Formula; Space group; Theory; Remark; Computed E_g [eV]; measured
trigonal ZnHfN₂; #156; HSE06; -; 3.37; -
RbVN2; I-42d; r2SCAN; -; 0.86; -
trigonal HoAuS₂; #156; HSE06; 4f levels left out; 1.83; -
orthorhombic InSbSe; #55; HSE06 with spin-orbit coupling; -; 1.05; -
orthorhombic Mg₂InSbN₄; #31; HSE06; -; 2.28; -
trigonal Al₁₅Ge₁₆SbO₄₈; #149; r2SCAN; -; 1.85; -
Sc2Zr5O13; R3; DD-RSH-CAM with spin-orbit coupling; -; 6.47; -
CuAlTe2; I-42d; HSEsol; -; 2.23; band gap 2.06 eV